According to r2SCAN, RuTi in R-3m has a lattice parameter a of 4.338 angstrom, a lattice constant c of 5.321 angstrom, a crystal density of 8.555 g cm⁻³, a mean distance to the closest neighbouring atom of 2.657 angstrom and an average distance between Ti and its 8 nearest neighbours of 2.658 angstrom. According to r2SCAN, orthorhombic PdSb2 (palladium diantimonide) in #58 (ε_[010] = +1.2%, uniaxial) has a lattice parameter a of 5.313 angstrom, a unit-cell parameter b of 6.660 angstrom, a lattice constant c of 4.079 angstrom, a crystal density of 8.053 g cm⁻³, a mean distance to the closest neighbouring atom of 2.677 angstrom and a shortest Sb–X distance (X in the first shell) of 2.677 angstrom. In the lab, unstrained PdSb2 (pyrite, Pa-3) shows a density of 8.625 g/cm³ (298 K). According to r2SCAN, orthorhombic NbTi3C4 in #65 has a lattice parameter a of 6.176 angstrom, a unit-cell parameter b of 8.734 angstrom, a lattice constant c of 3.093 angstrom, a crystal density of 5.664 g cm⁻³ and a mean distance to the closest neighbouring atom of 2.176 angstrom. At the HSE06 level, triclinic In2Ga4NP4As in #1 (ε_biax = -0.5% in the (100) plane) shows a lattice parameter a of 6.659 angstrom, a unit-cell parameter b of 6.644 angstrom, a lattice constant c of 7.395 angstrom, a crystal density of 4.885 g cm⁻³, a mean distance to the closest neighbouring atom of 2.230 angstrom and a shortest As–X distance (X in the first shell) of 2.399 angstrom. At the r2SCAN level, orthorhombic TiMo in #38 shows a lattice parameter a of 4.433 angstrom, a unit-cell parameter b of 6.412 angstrom, a lattice constant c of 8.965 angstrom, a crystal density of 7.498 g cm⁻³ and a mean distance to the closest neighbouring atom of 2.699 angstrom. At the r²SCAN+D3(BJ) level, 1T-VSe2 in P-3m1 (-2% uniaxial strain along [0001]) shows a lattice parameter a of 3.412 angstrom, a lattice constant c of 5.958 angstrom, a crystal density of 5.776 g cm⁻³, a mean distance to the closest neighbouring atom of 2.488 angstrom, a shortest V–X distance (X in the first shell) of 2.488 angstrom and a largest V–ligand distance in the first coordination shell of 2.488 angstrom. When unstrained VSe2 (octahedral, P-3m1) is measured, a = 3.352, c = 6.104 Å (metal-rich sample). At the r2SCAN level, tetragonal TiMo5Ge2 in #115 shows a lattice parameter a of 4.958 angstrom, a lattice constant c of 4.889 angstrom, a crystal density of 9.299 g cm⁻³ and a mean distance to the closest neighbouring atom of 2.528 angstrom. At the r2SCAN level, trigonal Sn6SiC in #156 (ε_biax = +1.5% in the (0001) plane) shows a lattice parameter a of 4.344 angstrom, a lattice constant c of 14.19 angstrom, a crystal density of 5.389 g cm⁻³, a mean distance to the closest neighbouring atom of 2.538 angstrom, a shortest C–X distance (X in the first shell) of 2.188 angstrom and a largest C–ligand distance in the first coordination shell of 2.188 angstrom. According to r2SCAN, tetragonal Ti4RuPd in #123 has a lattice parameter a of 3.078 angstrom, a lattice constant c of 9.814 angstrom, a crystal density of 7.127 g cm⁻³, a mean distance to the closest neighbouring atom of 2.690 angstrom and an average distance between Ru and its 8 nearest neighbours of 2.653 angstrom. At the r2SCAN level, Pt2AgGa in P4/mmm shows a lattice parameter a of 2.896 angstrom, a lattice constant c of 7.357 angstrom, a crystal density of 15.28 g cm⁻³ and a mean distance to the closest neighbouring atom of 2.678 angstrom. According to r2SCAN, tetragonal B2AsN in #115 (at a pressure of 4 GPa) has a lattice parameter a of 2.968 angstrom, a lattice constant c of 4.251 angstrom, a crystal density of 4.901 g cm⁻³, a mean distance to the closest neighbouring atom of 1.770 angstrom, a shortest B–X distance (X in the first shell) of 1.706 angstrom and a largest B–ligand distance in the first coordination shell of 1.706 angstrom. At the r2SCAN level, orthorhombic ordered In0.5Ga0.5As0.25Sb0.75 in #25 shows a lattice parameter a of 4.394 angstrom, a unit-cell parameter b of 4.416 angstrom, a lattice constant c of 12.51 angstrom, a crystal density of 5.539 g cm⁻³, a mean distance to the closest neighbouring atom of 2.656 angstrom and a shortest Ga–X distance (X in the first shell) of 2.557 angstrom. At the r2SCAN level, tetragonal CsAgC2 in #131 shows a lattice parameter a of 5.276 angstrom, a lattice constant c of 8.697 angstrom, a crystal density of 3.632 g cm⁻³, a mean distance to the closest neighbouring atom of 1.993 angstrom and an average nearest-neighbor distance for carbon atoms of 1.240 angstrom. Experiment gives CsAgC2 (P42/mmc) a = 5.247 Å. At the r2SCAN level, tetragonal TaPd in #129 (ε_biax = +1.5% in the (001) plane) shows a lattice parameter a of 3.337 angstrom, a lattice constant c of 5.967 angstrom, a crystal density of 14.36 g cm⁻³, a mean distance to the closest neighbouring atom of 2.714 angstrom, a shortest Pd–X distance (X in the first shell) of 2.714 angstrom and a largest Pd–ligand distance in the first coordination shell of 3.337 angstrom. At the r2SCAN level, monoclinic ordered Cd0.2Mg0.6Zn0.2S0.4Te0.6 in #8 shows a lattice parameter a of 14.37 angstrom, a unit-cell parameter b of 4.313 angstrom, a lattice constant c of 10.58 angstrom, a crystal density of 4.083 g cm⁻³, a mean distance to the closest neighbouring atom of 2.529 angstrom and an angle β between the conventional lattice vectors a and c of 120.1 deg. According to r2SCAN, CsRbAl2S4 in C2 has a lattice parameter a of 7.468 angstrom, a unit-cell parameter b of 12.11 angstrom, a lattice constant c of 5.766 angstrom, a crystal density of 2.765 g cm⁻³, a mean distance to the closest neighbouring atom of 2.596 angstrom and an angle β between the conventional lattice vectors a and c of 112.7 deg. According to HSE06, hexagonal zinc telluride in #186 (ε_biax = +1% in the (11-20) plane) has a lattice parameter a of 4.361 angstrom, a lattice constant c of 7.203 angstrom, a crystal density of 5.448 g cm⁻³, a mean distance to the closest neighbouring atom of 2.667 angstrom, a shortest Zn–X distance (X in the first shell) of 2.667 angstrom and a largest Zn–ligand distance in the first coordination shell of 2.685 angstrom. As measured, unstrained ZnTe (P63mc) has a = 4.27, c = 6.99 Å (diffraction). As measured, unstrained ZnTe (cubic, F-43m) has a density of 5.51 g/cm³ (298 K). At the HSE06 level, rhombohedral ordered Cd0.8Hg0.2S0.2Se0.8 in #160 (ε_biax = -0.8% in the (0001) plane) shows a lattice parameter a of 4.278 angstrom, a lattice constant c of 53.18 angstrom, a crystal density of 5.899 g cm⁻³, a mean distance to the closest neighbouring atom of 2.620 angstrom, a shortest Cd–X distance (X in the first shell) of 2.550 angstrom and a largest Cd–ligand distance in the first coordination shell of 2.661 angstrom. At the r2SCAN level, hexagonal KGaSi in #187 (remark: doubtful: two programs disagree under PBEsol) shows a lattice parameter a of 4.147 angstrom. According to r2SCAN, trigonal Pt3Au2 in #164 (ε_biax = +1% in the (11-20) plane) has a lattice parameter a of 2.808 angstrom, a lattice constant c of 12.05 angstrom, a crystal density of 19.95 g cm⁻³, a mean distance to the closest neighbouring atom of 2.767 angstrom, a shortest Pt–X distance (X in the first shell) of 2.767 angstrom and a largest Pt–ligand distance in the first coordination shell of 2.919 angstrom. At the r2SCAN level, monoclinic ordered LaSn0.25Ge0.75 in #8 (ε_biax = -2% in the (010) plane) shows a lattice parameter a of 9.218 angstrom, a unit-cell parameter b of 8.538 angstrom, a lattice constant c of 6.091 angstrom, a crystal density of 6.681 g cm⁻³, a mean distance to the closest neighbouring atom of 2.960 angstrom and a shortest Sn–X distance (X in the first shell) of 2.858 angstrom. According to r2SCAN, tetragonal KLiZnTe2 in #119 has a lattice parameter a of 4.384 angstrom, a lattice constant c of 14.93 angstrom, a crystal density of 4.242 g cm⁻³, a mean distance to the closest neighbouring atom of 2.928 angstrom and an average distance between Li and its 4 nearest neighbours of 2.720 angstrom. At the r²SCAN+D3(BJ) level, WMo3SSe7 in P3m1 (at 3 GPa) shows a lattice parameter a of 3.253 angstrom, a lattice constant c of 24.98 angstrom, a crystal density of 7.662 g cm⁻³, a mean distance to the closest neighbouring atom of 2.494 angstrom, a shortest S–X distance (X in the first shell) of 2.408 angstrom and a largest S–ligand distance in the first coordination shell of 2.408 angstrom. According to r2SCAN, monoclinic ordered BeZnTe0.5Se1.5 in #6 (ε_biax = +2% in the (100) plane) has a lattice parameter a of 6.391 angstrom, a unit-cell parameter b of 3.960 angstrom, a lattice constant c of 6.921 angstrom, a crystal density of 4.866 g cm⁻³, a mean distance to the closest neighbouring atom of 2.356 angstrom and a shortest Se–X distance (X in the first shell) of 2.259 angstrom. According to r2SCAN, trigonal ordered Sc0.5In0.25Al0.25N in #156 (at a pressure of 8 GPa) has a lattice parameter a of 3.603 angstrom, a lattice constant c of 8.851 angstrom, a crystal density of 4.803 g cm⁻³, a mean distance to the closest neighbouring atom of 2.055 angstrom, a shortest In–X distance (X in the first shell) of 2.080 angstrom and a largest In–ligand distance in the first coordination shell of 2.413 angstrom. At the r2SCAN level, trigonal In2Se (indium(I) selenide) in #164 (remark: doubtful) shows a lattice parameter a of 4.138 angstrom. According to r2SCAN, tetragonal Mg3BN3 (magnesium boron nitride) in #123 (ε_[110] = -1.2%, uniaxial) has a lattice parameter a of 3.068 angstrom, a lattice constant c of 7.857 angstrom, a crystal density of 2.824 g cm⁻³, a mean distance to the closest neighbouring atom of 1.746 angstrom, a shortest N–X distance (X in the first shell) of 1.340 angstrom and a largest N–ligand distance in the first coordination shell of 2.189 angstrom. Experimentally, Mg3BN3 (hexagonal, Mg3BN3(I), low-pressure phase, P63/mmc) has a density of 2.39 g/cm³. According to PBEsol, ScAlN2 in P-4m2 has a lattice parameter a of 3.254 angstrom, a lattice constant c of 4.649 angstrom, a crystal density of 3.372 g cm⁻³, a mean distance to the closest neighbouring atom of 1.967 angstrom, a shortest Al–X distance (X in the first shell) of 1.933 angstrom and a largest Al–ligand distance in the first coordination shell of 1.933 angstrom. At the r2SCAN level, rhombohedral BaPtAl2 in #166 shows a lattice parameter a of 4.335 angstrom, a lattice constant c of 18.36 angstrom, a crystal density of 6.440 g cm⁻³ and a mean distance to the closest neighbouring atom of 2.804 angstrom. At the HSE06 level, trigonal LiInTe2 (lithium indium telluride) in #164 shows a lattice parameter a of 4.231 angstrom, a lattice constant c of 6.942 angstrom, a crystal density of 5.815 g cm⁻³, a mean distance to the closest neighbouring atom of 2.988 angstrom, a shortest Li–X distance (X in the first shell) of 3.013 angstrom and a largest Li–ligand distance in the first coordination shell of 3.013 angstrom. In the lab, LiInTe2 (tetragonal, I-42d) shows a density of 4.87 g/cm³. At the HSE06 level, orthorhombic CsAuMgTe2 in #67 (ε_biax = +3% in the (010) plane) shows a lattice parameter a of 7.205 angstrom, a unit-cell parameter b of 15.10 angstrom, a lattice constant c of 7.047 angstrom, a crystal density of 5.278 g cm⁻³, a mean distance to the closest neighbouring atom of 2.939 angstrom and a shortest Te–X distance (X in the first shell) of 2.599 angstrom. According to HSE06, hexagonal In2O3 (indium oxide) in #194 (at a pressure of 2 GPa) has a lattice parameter a of 3.495 angstrom, a lattice constant c of 12.47 angstrom, a crystal density of 6.989 g cm⁻³, a mean distance to the closest neighbouring atom of 2.114 angstrom, a shortest In–X distance (X in the first shell) of 2.018 angstrom and a largest In–ligand distance in the first coordination shell of 2.239 angstrom. When In2O3 (phase not stated) at ambient pressure is measured, the density is 7.179 g/cm³ (cubic).